Calculated properties

Formula; Space group; lab value; Functional; Result
trigonal LiAgCeCl6; P-31c, trigonal; -; r²SCAN+rVV10; calculated direct band gap 0.93 eV
C12H10CuN4O4; P21/c; -; HSE06 hybrid DFT; calculated direct band gap 3.51 eV
orthorhombic CsMn2O4; Pmmn, orthorhombic; -; HSE06 hybrid DFT; calculated direct band gap 2.28 eV
CsBe2Cl5; C2; -; HSE06 hybrid DFT; "calculated direct band gap 7.38 eV; calculated SOC-corrected band gap 7.36 eV"
trigonal SbTeCl; P3m1, trigonal; -; HSE06 hybrid DFT; "calculated direct band gap 1.53 eV; calculated SOC-corrected band gap 1.22 eV; calculated direct gap Eg,dir with spin-orbit coupling included 1.26 eV"
C18H22N4O8; P-1; -; HSE06 hybrid DFT; "calculated direct band gap 2.79 eV; calculated SOC-corrected band gap 2.77 eV"
rhombohedral RbInO2; R-3m, rhombohedral; -; HSE06 hybrid DFT; "calculated direct band gap 3.80 eV; calculated SOC-corrected band gap 3.62 eV"
La2CBr2; R-3m; -; HSE06 hybrid DFT; "calculated direct band gap 1.08 eV; calculated SOC-corrected band gap 1.07 eV"
Cs2PbBr3F; Immm; -; r²SCAN+rVV10; "calculated direct band gap 2.83 eV; calculated SOC-corrected band gap 2.08 eV"
Li2NpZrO6; R3; -; HSE06 hybrid DFT; calculated direct band gap 3.92 eV
monoclinic NiMnP2O7; C2, monoclinic; -; HSE06 hybrid DFT; calculated direct band gap 4.78 eV
monoclinic KZrF5·H2O; P21/c, monoclinic; -; r2SCAN meta-GGA; calculated direct band gap 6.80 eV
monoclinic SrZnBe2F8; C2/m, monoclinic; -; r2SCAN meta-GGA; calculated direct band gap 6.90 eV
triclinic C20H12N2O2; P-1, triclinic; -; HSE06 hybrid DFT; "calculated direct band gap 2.02 eV; calculated SOC-corrected band gap 1.99 eV"
tetragonal YBiOS2; P4/nmm, tetragonal; -; HSE06 hybrid DFT; "calculated direct band gap 1.10 eV; calculated SOC-corrected band gap 0.49 eV; calculated direct gap Eg,dir with spin-orbit coupling included 0.49 eV"
triclinic LiGdP2S6; P-1, triclinic; -; HSE06 hybrid DFT; calculated direct band gap 3.26 eV
orthorhombic RbGd2F7; Cmmm, orthorhombic; -; HSE06 hybrid DFT; calculated direct band gap 8.48 eV
monoclinic C2H6O2N4; P21/c, monoclinic; -; HSE06 hybrid DFT; "calculated direct band gap 4.59 eV; calculated SOC-corrected band gap 4.54 eV"
orthorhombic MgHg2Te3; Cmc21, orthorhombic; -; HSE06 hybrid DFT; "calculated direct band gap 1.12 eV; calculated SOC-corrected band gap 0.83 eV; calculated direct gap Eg,dir with spin-orbit coupling included 0.83 eV"
half-Heusler ZrPdPb; -; -; HSE06 hybrid DFT; "calculated direct band gap 1.39 eV; calculated SOC-corrected band gap 0.49 eV; calculated direct gap Eg,dir with spin-orbit coupling included 1.06 eV"
trigonal RbMgInCl6; P312, trigonal; -; HSE06 hybrid DFT; "calculated direct band gap 5.35 eV; calculated SOC-corrected band gap 5.30 eV"
K2GeSeS2; C2/m; -; HSE06 hybrid DFT; "calculated direct band gap 3.05 eV; calculated SOC-corrected band gap 2.80 eV"
monoclinic HgTi(AsO4)2; C2/m, monoclinic; -; HSE06 hybrid DFT; "calculated direct band gap 4.13 eV; calculated SOC-corrected band gap 4.12 eV; calculated direct gap Eg,dir with spin-orbit coupling included 4.12 eV"
triclinic Al2O3; P1, triclinic; "Al2O3 (R-3c): band gap = 9.0 eV; Al2O3 (sapphire, R-3c): band gap = 9.0 eV"; HSE06 hybrid DFT; "calculated direct band gap 6.13 eV; calculated SOC-corrected band gap 6.13 eV"
tetragonal Y3Si6N11; P4bm, tetragonal; -; GW (G₀W₀@r²SCAN); "calculated direct band gap 4.86 eV; quasiparticle renormalization factor Z at the VBM 0.79; quasiparticle renormalization factor Z at the CBM 0.82; calculated SOC-corrected band gap 4.80 eV; calculated direct gap Eg,dir with spin-orbit coupling included 4.86 eV"
FrBiTe2; R-3m; -; HSE06 hybrid DFT; "calculated direct band gap 1.81 eV; calculated SOC-corrected band gap 0.76 eV; calculated direct gap Eg,dir with spin-orbit coupling included 0.92 eV"
rhombohedral K2Ti(IO3)6; R-3, rhombohedral; -; HSE06 hybrid DFT; "calculated direct band gap 4.15 eV; calculated SOC-corrected band gap 3.98 eV; calculated direct gap Eg,dir with spin-orbit coupling included 4.12 eV"
monoclinic Y2NiRhO6; C2/m, monoclinic; -; HSE06 hybrid DFT; calculated direct band gap 1.60 eV
triclinic C11H12O2; P-1, triclinic; -; HSE06 hybrid DFT; "calculated direct band gap 4.20 eV; calculated SOC-corrected band gap 4.11 eV"
tetragonal Sr2CaWO6; -; "Sr2CaWO6 (P21/c): optical gap = 3.6 eV (at room temperature, from the onset of optical absorption); Sr2CaWO6 (double perovskite, P21/c): band gap = 3.51 eV (powder, optical gap quoted from earlier work)"; HSE06 hybrid DFT; "calculated direct band gap 4.60 eV; calculated SOC-corrected band gap 4.54 eV; calculated direct gap Eg,dir with spin-orbit coupling included 4.58 eV"
WOTe7Cl5; Pcca; -; HSE06 hybrid DFT; calculated direct band gap 1.39 eV
triclinic LiMn(SO4)F; P-1, triclinic; -; HSE06 hybrid DFT; calculated direct band gap 6.05 eV